- Nb11Si16Zr9 (space group #2), spin-paired calculation: r2SCAN volume 16.8 Å³/atom
- Al2O4V (space group #74): r2SCAN net magnetic moment 0.00 μB/atom
- trirutile O6Sb2Zn: the RPA on the volume (on r2SCAN's orbitals) volume by the RPA 11.29 Å³ per atom; vs observed: volume 11.19 Å³/atom (diffraction)
- CoGaGe2 (space group #164): r2SCAN volume 16.7 Å³/atom
- O6SiSr2Ti (space group #141): r2SCAN density 5.32 g/cm³, energy above competing phases 127 meV/atom, cohesive energy 6.22 eV/atom
- Al2BeLiSb3 (space group #173): r2SCAN volume 24.1 Å³/atom
- B3Br2N3Sb2Te2 (space group #150): QSGW with the vertex band gap by QSGW with the vertex 1.52 eV, least direct gap by QSGW with the vertex 1.52 eV
- C2N4Zr (space group #61): r2SCAN+rVV10 density 4.31 g/cm³, energy above competing phases 48 meV/atom, cohesive energy 6.43 eV/atom
- B2BeC2 (space group #26): r2SCAN formation energy -0.14 eV/atom
- cubic BaF2 (space group Fm-3m): r2SCAN density 4.90 g/cm³, energy above competing phases -848 meV/atom, cohesive energy 5.45 eV/atom; vs observed: density 4.894 g/cm³ (fluorite, from X-ray cell), cohesive energy 5.29 eV per atom (fluorite)
- La3Mn2N6 (space group #139): PBEsol net magnetic moment 0.00 μB/atom
- NiSe4 (space group C2/c): r2SCAN+rVV10 density 5.67 g/cm³, energy above competing phases 84 meV/atom, cohesive energy 3.27 eV/atom, states at Fermi level 0.32 per eV per atom
- MnRu2O6 (space group P-31m): r2SCAN+U formation energy -1.42 eV/atom
- FeS (space group Fmmm), double counting: fixed, bands: r2scan, kelvin: 600: r2SCAN+DMFT at 600 K with a fixed double counting magnetic ions' share of the states at the poorer edge of the gap by DMFT, taken as 0 if there is no gap or a wide band sets it 0.00 %
- GeV2O7 (space group P-421m): r2SCAN+rVV10 formation energy -2.25 eV/atom
- ordered Hg0.5Zn0.5F2 (space group #88): G0W0 from HSE06 least direct gap by G0W0 from HSE06 6.11 eV, excess of the least direct gap over the band gap by G0W0 from HSE06 0.30 eV
- AlB (space group #204): r2SCAN formation energy 0.31 eV/atom
- B2Fe4MnP (space group #140): r2SCAN bulk modulus 193 GPa
- BiCoRh (space group #63), double counting: fixed, bands: r2scan, kelvin: 600: r2SCAN+DMFT at 600 K with a fixed double counting magnetic ions' share of the states at the poorer edge of the gap by DMFT, taken as 0 if there is no gap or a wide band sets it 0.00 %
- MgSiF6 (space group Pn-3): r2SCAN shear modulus 45 GPa, Young's modulus 98 GPa
- Fe4Ni4N (space group I4/mmm): r2SCAN formation energy -0.04 eV/atom
- (101) Co3Ga surface (space group #123): r2SCAN surface energy 2.26 J/m2
- KSbSr (space group #129): HSE06 calculated band gap 1.87 eV
- C3Mo2Ti2 (space group #12): r2SCAN shear modulus 157 GPa, Young's modulus 385 GPa
- Hf6V2Ge (space group Amm2): r2SCAN volume 19.8 Å³/atom
- AgCuO4Y2 (space group #139): r2SCAN volume 14.1 Å³/atom
- (211) Ta3W surface (space group #223): r2SCAN work function 4.24 eV
- MgN4Sn5 (space group #10): r2SCAN+rVV10 volume 16.0 Å³/atom
- (001) NbO4W surface (space group #4): r2SCAN surface energy 1.51 J/m2
- In2SnO5 (space group P1): r2SCAN+rVV10 density 7.22 g/cm³, energy above competing phases 36 meV/atom, cohesive energy 4.77 eV/atom
- CuI6ORu2 (space group #71): r2SCAN+rVV10 density 5.55 g/cm³, energy above competing phases 173 meV/atom, cohesive energy 3.06 eV/atom, states at Fermi level 0.38 per eV per atom
- F4N2NiO2 (space group #12): r2SCAN+rVV10 shear modulus 16 GPa, Young's modulus 43 GPa